DFT results

Al2SeS [P-6m2]; PBE+D3(BJ); D_calc 2.986 g cm⁻³; mean nearest-neighbour distance 2.385 Å; lattice constant a 3.640 Å; ⟨dNN⟩ (Al site, 4-fold coordination) 2.431 Å
NaCl-type LaSe; PBE; D_calc 6.361 g cm⁻³; mean nearest-neighbour distance 3.052 Å; lattice constant a 6.105 Å; ⟨dNN⟩ (Se site, 6-fold coordination) 3.052 Å; vs expt.: a = 6.044 Å (diffraction)
CoFe2Ni [P4/mmm]; PBE; D_calc 8.412 g cm⁻³; mean nearest-neighbour distance 2.496 Å; lattice constant a 3.642 Å; c 3.413 Å; ⟨dNN⟩ (Fe site, 12-fold coordination) 2.522 Å
TiSSe [R3m, No. 160]; r2SCAN+D3(BJ); D_calc 4.240 g cm⁻³; mean nearest-neighbour distance 2.476 Å; lattice constant a 3.404 Å; c 18.61 Å; ⟨dNN⟩ (Ti site, 6-fold coordination) 2.502 Å
BaSc2SnO6 [P4/mmm]; PBEsol; D_calc 5.442 g cm⁻³; mean nearest-neighbour distance 2.180 Å; lattice constant a 4.080 Å; c 8.101 Å; ⟨dNN⟩ (Sc site, 6-fold coordination) 2.041 Å
Ta3NbS10 [Pmm2]; PBEsol; D_calc 4.732 g cm⁻³; mean nearest-neighbour distance 2.349 Å; lattice constant a 4.721 Å; cell parameter along the b axis 4.808 Å; c 14.78 Å; mean distance between the S site and its first-shell neighbors 2.409 Å
Mg₆S₃Se₂Te [P4/mmm, No. 123]; PBE; D_calc 3.571 g cm⁻³; mean nearest-neighbour distance 2.662 Å; lattice constant a 3.878 Å; c 16.32 Å; ⟨dNN⟩ (Mg site, 6-fold coordination) 2.735 Å
ZrHf₃N₄ [R-3m, No. 166]; PBE; D_calc 12.03 g cm⁻³; mean nearest-neighbour distance 2.261 Å; lattice constant a 3.216 Å; c 31.57 Å; ⟨dNN⟩ (Hf site, 6-fold coordination) 2.263 Å